Within r2SCAN+U, BaMn2O4 in Pbcm is found to have a magnetic moment of 0.00 μB/atom.
Within r²SCAN, Pt5Rh in C2/m (NM calculation) is found to have a shear elastic modulus of 71.7 GPa and an elastic modulus (E) of 198 GPa.
Within r²SCAN, shandite-type In2Ni3S2 is found to have a theoretical density of 6.94 g/cm3, a ΔE vs. competing phases of -66 meV atom⁻¹, a crystal binding energy relative to isolated atoms of 4.01 eV atom⁻¹ and a DOS at the Fermi level of 0.42 per eV per atom.
Experimentally, MgSO4·H2O (C2/c) has a bulk modulus of 48.1 GPa (high-pressure XRD). MgSO4·H2O in C2/c was studied in r2SCAN+rVV10, where its incompressibility equals 62 GPa.
As measured, Mg2Si (Fm-3m) has a density of 1.94 g/cm³ (300 K). Within r²SCAN, β-magnesium silicide is found to have a theoretical density of 2.01 g/cm3, a ΔE vs. competing phases of -87 meV atom⁻¹ and a crystal binding energy relative to isolated atoms of 2.90 eV atom⁻¹.
Si7C in P-43m was studied in r²SCAN, where its shear elastic modulus equals 81 GPa and its elastic modulus (E) equals 197 GPa.
Within r2SCAN+U+rVV10, alpha-ferrous sulfate in Cmcm is found to have a magnetic moment of 0.00 μB/atom.
Within r²SCAN, Ru3MnTi4 in P4/mmm is found to have a volume of 14.4 Å3/atom.
Co3Lu2Si5 in C2/c was studied in r²SCAN (remark: the magnetic order is undecided), where its magnetic moment equals 0.00 μB/atom.
Cu3Lu2CsSe5 in Cmcm was studied in r2SCAN+rVV10, where its formation energy equals -1.27 eV atom⁻¹.
Within r2SCAN+rVV10, In5Se6 in C2/m is found to have a volume of 25.1 Å3/atom.
Within r²SCAN, NiK2H5 in P4/mmm (remark: the crystal is unstable) is found to have a H2 release energy of 0.65 eV per molecule.
Ni4La3Si4 in Immm was studied in r²SCAN, where its shear elastic modulus equals 42 GPa and its elastic modulus (E) equals 111 GPa.
Within r²SCAN, Cu3NdBa2O6 in P4/mmm is found to have a shear elastic modulus of 46 GPa and an elastic modulus (E) of 120 GPa.
Within r²SCAN, BaNa2Si2O6 in P2_1 is found to have a magnetic moment of 0.00 μB/atom.
Ga2Ge2O7 in P2_1/c was studied in DD-r2SCANH with spin-orbit coupling, where its computed energy band gap equals 6.10 eV.
V3ZnO7 in Pnma was studied in r2SCAN+U, where its largest atomic magnetic moment equals 0.73 μB, its magnetic polarization J equals 0.26 T and its lowest energy among non-FM spin configurations, referenced to FM equals 0.8 meV per magnetic atom.
the SnGa4Sb2Se (102) surface in I-42m was studied in r2SCAN+rVV10, where its E_vac − E_VBM equals 4.83 eV.
The (10-1) surface of Ga2O3 in Cc was studied in r²SCAN (remark: may be polar), where its surface energy σ equals 1.13 J m-2.
Within r2SCAN+U, Mn4O9P2 in P2_1/c is found to have a largest atomic magnetic moment of 4.21 μB, a magnetic polarization J of 0.00 T and a lowest energy among non-FM spin configurations, referenced to FM of -32 meV per magnetic atom.
Ba6Re2ON6 in R-3 was studied in r²SCAN, where its shear elastic modulus equals 27 GPa and its elastic modulus (E) equals 71 GPa.
AlFeHf in Cmcm was studied in r²SCAN, where its volume equals 15.7 Å3/atom.
Within DFT (HSE06), AlVO3 in R-3 is found to have a bandgap of the HSE06 calculation used as input to G0W0 of 2.91 eV.
Measurements on CdLi2GeO4 (Pmn21) find a volume of 11.65 Å³/atom (diffraction). Within r²SCAN, wurtz-stannite CdLi2GeO4 is found to have a volume of 11.6 Å3/atom.